KPdVF6 in R3 was studied in r2SCAN+U, where its calculated bandgap equals 1.1 eV.
LuPaIr2 in Cm was studied in r²SCAN, where its calculated bandgap equals 0.0 eV.
Within HSE06, ThNF in Pmmn is found to have a calculated bandgap of 2.9 eV. As measured, ThNF (R-3m) has a band gap of 3.0 eV (approximate experimental value).
Within HSEsol, AgBrCl in C2/m, No. 12 is found to have a calculated bandgap of 2.1 eV.
Within r2SCAN+U, MnPdF4 in Pmmm, No. 47 is found to have a calculated bandgap of 1.3 eV.
KInI2 in P4/mmm, No. 123 (start: r²SCAN) was studied in GW (G0W0 from r2SCAN), where its calculated bandgap equals 3.0 eV.
CrTiSiO5 in C2/c, No. 15 was studied in r2SCAN+U, where its calculated bandgap equals 1.3 eV.
SrAg2SiS4 in I-42m was studied in an optimally tuned hybrid with spin-orbit coupling, where its calculated bandgap equals 2.2 eV. Measurements on SrAg2SiS4 (I-42m) find a band gap of 2.08 eV (tetragonal).